Q: What does optB88-vdW give for Al3Si5N9O (space group Pbcm, orthorhombic) (remark: doubtful: it includes the strain energy of another functional's geometry)?
A: The formation energy is -1.25 eV per atom.

Q: What does LAK give for TiIrGe (space group P-6m2) (remark: doubtful: it includes the strain energy of another functional's geometry)?
A: The energy relative to the Pnma structure is 42.12 meV/atom.

Experiment gives unstrained CdGeP2 (I-42d) a volume of 22.15 Å³/atom (diffraction).
Task: estimate the PBEsol result for chalcopyrite cadmium germanium phosphide (space group I-42d, tetragonal) (+3% biaxial strain in the (001) plane).
Answer: volume 22.7 Å³ per atom

Task: estimate the OFR2 result for Cs2AgPbBr5Cl (space group I4mm, tetragonal).
Answer: density of states within about 0.2 eV of the Fermi level 0.150 states/eV per atom